Simulation summary

Calculations on GaMgZn [P-6m2, No. 187] with r2SCAN yield a lattice constant a of 4.308 Å, a lattice constant c of 3.249 Å, a density of 5.068 g/cm³, a mean distance to the nearest neighbour of 2.649 Å and a shortest distance between two atoms of 2.487 Å.
Calculations on a neutral Se vacancy (next to 1 Pt and 2 Sn) in a sheet of PtS2Se2Sn (supercell size: 36 atoms) with HSE06 (remark: doubtful) yield an electron affinity of 4.3 eV.
With r2SCAN, we obtain for a (001)-oriented surface of AgInSn3 [C2/m, No. 12] (11.6-Å-thick slab) a work function of 4.1 eV.
With SevenNet-l3i5 (machine-learned potential), we obtain for Hf5Sb2Sn [I4/mcm, No. 140] a shear modulus (Hill average) of 34.17 GPa, a Young's modulus (Hill average) of 93.66 GPa, an elastic constant C11 of 176.8 GPa, an elastic constant C12 of 115.8 GPa, an elastic constant C13 of 83.35 GPa and an elastic constant C33 of 172.3 GPa.
With PBEsol, we obtain for neutral interstitial Zr in N2OZr2 [I4/mmm, No. 139] (relative to the pure elements, supercell of 25 atoms) a formation energy of 1.4 eV.
With rMS-RPBEl, we obtain for the (100) surface of Li4OBr2 [I4/mmm] (3.9 Å film) a calculated band gap of 4.3 eV.
Calculations on a (100)-oriented surface of Ta4Ti4W3 [C2/m, No. 12] (14.4-Å-thick slab) with r2SCAN yield a calculated band gap of 0.0 eV.
With r2SCAN+D3(BJ)+SOC, we obtain for a neutral P-on-Al antisite in Al2Ga3P3Sb2 [Cm, No. 8] (relative to the pure elements, supercell of 30 atoms) (remark: doubtful: it includes the strain energy of another functional's geometry) a formation energy of 2.9 eV.
With r2SCAN, we obtain for MgO [Fm-3m, No. 225] a calculated band gap of 5.7 eV. In experiments on it, the band gap is 7.8 eV.
With r2SCAN, we obtain for a (010)-oriented surface of Fe2NiPdPt2 [Cm, No. 8] (3.8-Å-thick slab) a density of states within about 0.2 eV of the Fermi level of 0.716 states/eV per atom, a spin polarisation near the Fermi level of -54.81 % and a largest spin moment on one atom of 3.546 μB.
With HSE12s+SOC, we obtain for a (100) film of GeO4Ti (thickness: approx. 9 Å, indexing: ordered cell, substitution: Sn for outermost Ti) a calculated smallest direct gap of 3.744 eV.
Calculations on a (110)-oriented surface of Hf3Pd2Ti [P4mm, No. 99] (9.1-Å-thick slab) with r2SCAN+SOC (remark: doubtful: it includes the strain energy of another functional's geometry) yield a surface energy of 2.0 J/m2.
Calculations on a Cl dopant on a S site in S2SbSc4 [P2_1/m, No. 11] (on 1 of 8 sublattice sites) with HSE06 yield a density of states within about 0.4 eV of the Fermi level of 0.423 states/eV per atom.
With EAM (force field), we obtain for a (0001)-oriented surface of Co2NiTa [R-3m, No. 166] (18.5-Å-thick slab) a surface energy of 2.1 J/m2.
Calculations on Hf4Ti2Si3Ge [Cm] with HSE06 yield a formation energy of -0.7 eV/atom.
Calculations on BrCl3Ge4O4Zn2 [P1, No. 1] with r2SCAN+rVV10 yield a density of 4.497 g/cm³, a mean distance to the nearest neighbour of 2.128 Å, a lattice constant a of 6.103 Å, a lattice constant b of 6.579 Å, a lattice constant c of 6.840 Å and a mean distance from Cl to its 2 nearest neighbours of 2.436 Å.
Calculations on a Cd dopant on a Ga site (site 3 of 4) in As7Ga8P [P2, No. 3] (on 1 of 16 sublattice sites) with vdW-DF-C09 (remark: doubtful: it includes the strain energy of another functional's geometry) yield a substitution energy of 1.1 eV.
With r2SCAN+D3(BJ), we obtain for a sheet of NbS6SnW [Cm, No. 8] (2-layer slab) a work function of 5.9 eV.
With HISS+SOC, we obtain for a (110)-oriented surface of RbSb2Se4 [P-1, No. 2] (10.6-Å-thick slab) a calculated smallest direct gap of 2.344 eV.
Calculations on a (110)-oriented surface of AlInZr2 [Pmmm, No. 47] (5.0-Å-thick slab) with PBEsol yield a density of states within about 0.2 eV of the Fermi level of 1.313 states/eV per atom.
Calculations on a (11-20)-oriented surface of PtTeY2 [R-3m, No. 166] (4.1-Å-thick slab) with PBEsol yield a work function of 3.6 eV.
With HSE06, we obtain for a (010)-oriented surface of As2Ca [P2_1/m, No. 11] (5.7-Å-thick slab) a calculated smallest direct gap of 0.560 eV.
With optB88-vdW, we obtain for a neutral Mg vacancy in InMg2N [R-3m, No. 166] (supercell size: 28 atoms) (remark: doubtful) a density of states within about 0.4 eV of the Fermi level of 0.247 states/eV per atom.
Calculations on a Zr dopant on a Ti site in S3Ti [P2_1/m, No. 11] (on 1 of 8 sublattice sites) with HSE06+D3(BJ) yield a calculated widest gap near the Fermi level of 1.208 eV and a calculated gap between filled and empty levels of 1.208 eV. Experimentally, S3Ti (P21/m) has an optical gap of 1.07 eV (at an unstated temperature, from the photocurrent's spectrum, on interconnected ribbons).